Experimentally, SrGa2O4 (P21/c) has a volume of 14.42 Å³/atom (diffraction). When SrGa2O4 (P21) is calculated with DFT-r2SCAN, the volume is 14.5 Å³/atom.